Calculated properties

rhombohedral AsB<sub>3</sub>GaN<sub>3</sub> [#160]
functional: PET-OMAD-S (machine-learned potential)
ΔH<sub>f</sub>: -0.37 eV/atom

tetragonal FeRh<sub>2</sub>Ta<sub>3</sub> [#123], on the lattice of Hf3FeRh2
functional: r²SCAN
mean nearest-neighbor separation: 2.760 Å
avg. NN distance at the Ta site (14 neighbors): 2.980 Å

orthorhombic Al<sub>2</sub>AsIn<sub>2</sub>N<sub>3</sub> [#35], at 4.5 GPa
functional: MS2
V/N: 14.9 Å3/atom

stannite Ag<sub>2</sub>CoS<sub>4</sub>Sn, -1.6% biaxial strain in the (100) plane
functional: r2SCAN+rVV10
net magnetization: 0.00 Bohr magnetons per atom

Li2BaBiP [I4mm]
functional: LAK
remark: doubtful: it includes the strain energy of another functional's geometry
ΔH<sub>f</sub>: -0.71 eV/atom

SrNiGe [P4/nmm]
functional: r²SCAN
V/N: 21.9 Å3/atom
experimental value: SrNiGe (Pnma): volume = 22.71 Å³/atom (293 K, diffraction)

Ga [R-3m]
functional: r²SCAN
frequency of the lowest Γ-point optical mode (negative values denote imaginary frequencies): 46.98 cm-1

Ti [P6/mmm], -1.2% uniaxial strain along [1-100]
functional: r²SCAN
mean lateral strain ε<sub>lat</sub>: 0.291 %

Ca4BiS2I [I4/mmm]
functional: GGA-PBEsol
remark: without LO-TO splitting
highest Γ-point phonon frequency: 234 cm-1

BaRu2SiP [I4mm]
functional: HISS+SOC
density of states within about 0.2 eV of the Fermi energy: 0.320 states/eV per atom

rhombohedral Cd<sub>4</sub>MgSe<sub>5</sub> [#160]
functional: B3LYP+SOC
V/N: 29.6 Å3/atom

orthorhombic IrO<sub>4</sub>Pd [#65], +2.25% biaxial strain in the (001) plane, other dimensions held
functional: MS2
net magnetization: 0.21 Bohr magnetons per atom